Computed values

[DD-RSH-CAM with spin-orbit coupling] KTlCl4 [I41/a, No. 88]: theoretical band gap = 5.56 eV
[HSE06 hybrid DFT] InTeCl [C2/m, No. 12]: theoretical band gap = 1.64 eV
[DD-r2SCANH with spin-orbit coupling] Cd3Se2Br2 [P-4m2, No. 115]: theoretical band gap = 2.83 eV
[HSE06 hybrid DFT] Tl2Zn3SeS4 [R3m]: theoretical band gap = 1.29 eV
[HSE06 hybrid DFT] Li5AgAs2 [Pmmn, No. 59]: theoretical band gap = 0.52 eV
[G0W0 with spin-orbit coupling] LiCdBS3 [P1, No. 1]: theoretical band gap = 4.37 eV
[HSE06 hybrid DFT] Ge2As2Te5 [P-3m1, No. 164]: theoretical band gap = 0.48 eV
[HSE06 hybrid DFT] KCl2F [P-6m2]: theoretical band gap = 4.33 eV
[HSE06+D3] ordered Mg0.5Cd0.5S [I-42d, No. 122]: theoretical band gap = 3.37 eV
[HSE06 hybrid DFT] TeSe2 [P-3m1, No. 164]: theoretical band gap = 0.00 eV
[r2SCAN meta-GGA] LiGa2 [Imma]: theoretical band gap = 0.00 eV
[r2SCAN meta-GGA] BaLaIn2 [Imm2]: theoretical band gap = 0.00 eV
[HSE06 hybrid DFT] Sr2CdAs2 [Cmc21, No. 36]: theoretical band gap = 1.20 eV
[HSE06 hybrid DFT] NaCuMgTe2 [P3m1, No. 156]: theoretical band gap = 1.97 eV
[HSE06 hybrid DFT] LiMg2TcN4 [Pc]: theoretical band gap = 3.15 eV
[HSE06 hybrid DFT] NbVO5 [Cmcm, No. 63]: theoretical band gap = 3.37 eV
[DD-r2SCANH with spin-orbit coupling] CsPbF3 [R3c, No. 161]: theoretical band gap = 5.50 eV
[r2SCAN meta-GGA] BaIr2P2 [P3121, No. 152]: theoretical band gap = 0.26 eV
[GGA-PBE] ZrNiCuSn [F-43m]: theoretical band gap = 0.00 eV
[HSE06 hybrid DFT] ε-MoO3: theoretical band gap = 3.30 eV; vs expt.: MoO3 (Pnma): optical gap 3.05 eV (direct edge, optical spectra)
[HSE06 hybrid DFT] Hg2Sn3S8 [C2/m, No. 12]: theoretical band gap = 1.50 eV
[HSE06 hybrid DFT] NbO2F [Pma2, No. 28]: theoretical band gap = 3.64 eV; vs expt.: NbO2F (ReO3 type, Pm-3m): optical gap 3.1 eV (diffuse reflectance)
[HSE06 hybrid DFT] InBF4 [P-43m, No. 215]: theoretical band gap = 5.38 eV
[HSE06 hybrid DFT] NaCuZrSe3 [Pnma, No. 62]: theoretical band gap = 1.13 eV; vs expt.: band gap 1.0 eV (powder, diffuse reflectance)
[HSE06+D3] AgHgNO3 [Cm, No. 8]: theoretical band gap = 1.44 eV
[r2SCAN meta-GGA] Ru2ZnB [Amm2, No. 38]: theoretical band gap = 0.00 eV
[r2SCAN meta-GGA] Na2Te4O9 [P-1]: theoretical band gap = 3.50 eV
[HSE06 hybrid DFT] Hg2MoO4·H2O [P1, No. 1]: theoretical band gap = 3.52 eV
[HSE06 hybrid DFT] CsRbP2S6 [Imm2]: theoretical band gap = 3.01 eV
[r2SCAN meta-GGA] Pd4SiTe [P4/mmm, No. 123]: theoretical band gap = 0.00 eV
[r2SCAN meta-GGA] Li2PdZnGa2 [P-3m1, No. 164]: theoretical band gap = 0.00 eV
[r2SCAN+rVV10] Li2ThN2 [P-3, No. 147]: theoretical band gap = 2.56 eV